DFT results

Q: What does DFT-PBEsol give for KSr2AsCl2 (space group P-6m2)?
A: The theoretical smallest direct gap is 0.549 eV.

Q: What does DFT-PBEsol give for gamma-Ge₃N₄ (space group Fd3̄m, cubic) (at 6 GPa)?
A: The theoretical smallest direct gap is 2.221 eV.

Q: What does DFT-PBEsol give for LuNaO₂ (space group I4₁/amd, tetragonal) (+0.75% biaxial strain in the (001) plane)?
A: The theoretical smallest direct gap is 3.685 eV.

Q: What does GW (G0W0@PBE) give for Mo₂ZrO₈ (space group P3̄m1, trigonal) (+1.5% biaxial strain in the (0001) plane)?
A: The theoretical smallest direct gap is 4.947 eV.

Q: What does HSE06@PBE give for Cd₂SSe (space group Pm, monoclinic) (-1% uniaxial strain along [100])?
A: The theoretical smallest direct gap is 1.617 eV.

Task: estimate the PBE+D3(BJ) result for LiH (space group Fm-3m) (+3% uniaxial strain along [110]).
Answer: theoretical smallest direct gap 2.888 eV

Q: What does DFT-PBE give for Zn₂SiO₄-II?
A: The theoretical smallest direct gap is 2.829 eV.
Measurements on Zn2SiO4 (willemite, R-3) find a band gap of 5.4 eV.

Task: estimate the DFT-PBEsol result for Cs₄SeS₄ (space group P4̄3m, cubic) (+1.5% biaxial strain in the (111) plane).
Answer: theoretical smallest direct gap 1.577 eV

Task: estimate the HSE06@PBE result for Mo₃WS₇Te (space group P3m1, trigonal) (+1% biaxial strain in the (0001) plane).
Answer: theoretical smallest direct gap 1.641 eV

Q: What does PW91 give for Sr₃NAs (space group Pnma, orthorhombic)?
A: The theoretical smallest direct gap is 0.735 eV.

Q: What does HSE06@PBE give for Ga₂InLuO₆ (space group P3̄m1, trigonal)?
A: The theoretical smallest direct gap is 3.974 eV.

Q: What does WC give for CuBaSF (space group P4/nmm, tetragonal)?
A: The theoretical smallest direct gap is 1.640 eV.
In the lab, it shows a band gap of 3.2 eV (optical measurement).

Task: estimate the PW91 result for RbTl₅Cl₅Br (space group Pmmm, orthorhombic).
Answer: theoretical smallest direct gap 2.612 eV

Task: estimate the DFT-HSE06 result for TiZr₂HfO₈ (space group C222, orthorhombic) (+3% shear strain between [010] and [100]).
Answer: theoretical smallest direct gap 4.630 eV

Task: estimate the PBE0@PBE result for CsPbI3 (space group P4/mbm).
Answer: theoretical smallest direct gap 2.818 eV

Task: estimate the DFT (LDA) result for brownmillerite In₂Sr₂O₅.
Answer: theoretical smallest direct gap 0.881 eV

Task: estimate the DFT-r2SCAN result for cubic perovskite LaScO₃.
Answer: theoretical smallest direct gap 3.269 eV
Experiment gives LaScO3 (Pnma) a band gap of 6.0 eV (onset of optical conductivity).

Task: estimate the DFT-HSE06 result for a sheet of ScTeCl (+3.6% uniaxial strain in its plane, at right angles to a shortest lattice vector).
Answer: theoretical smallest direct gap 3.202 eV

Q: What does WC give for a 2D slab of WSSe?
A: The theoretical smallest direct gap is 1.693 eV.

Task: estimate the PBE0@PBE result for MoWO₆ (space group P2₁, monoclinic) (-2% biaxial strain in the (001) plane).
Answer: theoretical smallest direct gap 3.695 eV

Q: What does GW (G0W0@PBEsol) give for AlScO₃ (space group P4/mbm, tetragonal)?
A: The theoretical smallest direct gap is 4.276 eV.

Task: estimate the PBE+D3(BJ) result for a 2D slab of ZnCl₂ (+2% biaxial strain in its plane).
Answer: theoretical smallest direct gap 4.535 eV

Task: estimate the WC result for MgPbSe2 (space group R-3m).
Answer: theoretical smallest direct gap 0.815 eV

Task: estimate the r2SCAN+D4 result for In4SeS3 (space group P1) (-0.75% biaxial strain in the (001) plane).
Answer: theoretical smallest direct gap 1.937 eV